DFT results

| crystal | space group | system | method | remark | result | expt. |
|---|---|---|---|---|---|---|
| LaRhNiSnSb(100) | P4/nmm, tetragonal | 4.4 Å film | HSE12s+SOC | - | work function 4.0 eV | - |
| Ge-III | - | Bi on a lattice site (BiGe) (site 1 of 2), 1 in 48 | SevenNet-l3i5 (machine-learned potential) | - | substitution energy 0.6 eV | - |
| CuAlSTe | Cc | (010) surface, 15.9 Å film | PBEsol+D3 | - | ionization potential 5.2 eV | - |
| massicot (PbO) | - | Hf substitutional on Pb (HfPb), 1 in 16 | LDA | doubtful: it includes the strain energy of another functional's geometry | substitution energy -2.9 eV | - |
| SrCa2Mg2Ga2(11-20) | R-3m, rhombohedral | 7.3 Å film | PBEsol | - | surface energy 0.8 J/m² | - |
| ZrTaNb9 | Cm, monoclinic | - | optB88-vdW | - | density of states within about 0.4 eV of the Fermi level 1.448 states/eV per atom | - |
| BaZnO2(100) | Pna2_1, orthorhombic | 12.6 Å film | r²SCAN | - | surface energy 0.5 J/m² | - |
| MgCu5Ga2 | P4/mmm | neutral Cu vacancy (14-fold site), 32-atom cell, from the pure elements | HSE06 | doubtful: it includes the strain energy of another functional's geometry | defect formation energy 0.5 eV | - |
| YNiCu | Pmma, orthorhombic | - | HSE06 | doubtful: it includes the strain energy of another functional's geometry | energy of formation -0.3 eV per atom | - |
| MgCuAs(11-20) | P6_3mc, hexagonal | 4.1 Å film | mTASK | - | electron affinity 2.8 eV | - |
| NbTi2C3 | P-3m1, trigonal | neutral missing Ti atom (VTi), 24-atom cell | r²SCAN | - | mean outward shift of the defect site's first shell of neighbours 0.067 Å; largest shift of a host atom 0.075 Å | - |
| Sr4SbTe2Cl(100) | I4/mmm, tetragonal | 6.5 Å film | PBEsol | - | ionization potential 3.9 eV | - |
| HfV2Mo3Si3 | Amm2, orthorhombic | - | r²SCAN | - | volume 15 Å³ per atom | - |
| Cs3Bi2Cl9 | P321, trigonal | Cd substitutional on Bi (CdBi), 1 in 4 | PBEsol | doubtful: the moment doesn't fit the electron count, so bands are partly filled on this k-mesh | calculated widest gap near the Fermi level 2.992 eV; calculated gap between filled and empty levels 0.000 eV | Cs3Bi2Cl9 (Pnma): optical gap = 3.28 eV (the energy of the exciton peak, at room temperature, by spectroscopic ellipsometry, on a single crystal) |
| Ta3Ir5 | Cmmm, orthorhombic | neutral missing Ir atom (VIr) (site 2 of 3), 32-atom cell | r²SCAN | - | mean outward shift of the defect site's first shell of neighbours -0.026 Å; largest shift of a host atom 0.099 Å | - |
| WV3Se8 | Cm, monoclinic | - | v2-sregTM | - | density of states within about 0.4 eV of the Fermi level 0.414 states/eV per atom; spin polarisation near the Fermi level 3.32 %; largest spin moment on one atom 0.911 μB | - |
| Ag3TiF7 | R3m, rhombohedral | Bi substitutional on Ti (BiTi), 1 in 4 | optB88-vdW | doubtful: it includes the strain energy of another functional's geometry | substitution energy 6.9 eV | - |
| Ca3Al2As4 | C2/c, monoclinic | Sn substitutional on Al (SnAl), 1 in 8 | r²SCAN | - | calculated widest gap near the Fermi level 1.010 eV; calculated gap between filled and empty levels 0.000 eV | - |
| NaNpCO5(100) | Pmn2_1, orthorhombic | 7.3 Å film | HISS | - | electron affinity 2.9 eV | - |
| Ag3NbS4 | P-43m, cubic | Zn substitutional on Ag (ZnAg), 1 in 12 | PBEsol | - | net spin moment of the cell 0.995 μB; largest spin moment on one atom 0.226 μB | - |
| PbSnO3 | R3c, rhombohedral | - | MACE-MPA-0 (machine-learned potential) | - | energy of formation -1.5 eV per atom | - |
| SrAuZn2Sn | I4mm, tetragonal | neutral missing Sr atom (VSr), 25-atom cell | vdW-DF-cx | - | density of states within about 0.4 eV of the Fermi level 0.411 states/eV per atom | - |
| ordered InP0.25Sb0.75(11-20) | R3m, rhombohedral | 4.5 Å film | PBEsol | - | electron affinity 3.7 eV | - |
| Ti3Cu2Ga | P4/mmm, tetragonal | - | r²SCAN | - | volume 15 Å³ per atom | - |